DFT results

Crystal, Symmetry, Theory, Remark, E_form [eV atom⁻¹], measured
GePbSn₂, I-42d, BEEF-vdW, -, 0.12, -
Ca₂O₈Si₃, C2/m, RPA@r²SCAN, -, -3.11, -
Ge₃Pd₂Zr, I4/mmm, r2SCAN meta-GGA, -, -0.45, -
Ag₂Au₈NbV, P4/mmm, PET-OMat-S (machine-learned potential), -, -0.07, -
Lu₄S₂SiSn, I-4m2, r2SCAN meta-GGA, -, -1.43, -
GaIr, P6₃/mmc, rev-vdW-DF2, doubtful: it includes the strain energy of another functional's geometry, -0.16, "GaIr (Pm-3m): formation enthalpy -86.6 kJ/mol (298 K, direct synthesis calorimetry)"
BaCa₃S₄, Cmmm, DFT (PBEsol), -, -2.15, -
In₂Li₂P₂Sr, R-3m, rMS-RPBEl, -, -0.48, -
RhSeSO8, Cm, DFT-LDA, doubtful: it includes the strain energy of another functional's geometry, -0.99, -
FeGeIr₂, Fm-3m, r2SCAN meta-GGA, doubtful, -0.06, -
L10 FePt, P4/mmm, DFT (PBEsol), not the ground state, -0.18, formation enthalpy -45.9 kJ/mol (give or take 0.02)
AuCu₄NiSn₂, Amm2, r2SCAN meta-GGA, doubtful: it includes the strain energy of another functional's geometry, 0.02, -
AuOSY, Cmme, SevenNet-l3i5 (machine-learned potential), -, -1.93, -
Cu₂SiY, Cmcm, r2SCAN meta-GGA, -, -0.47, -
C₂FeY, Amm2, SOGGA11, -, -0.50, -
NaNbO₆SrTi, F-43m, HSE06 hybrid DFT, -, -2.97, -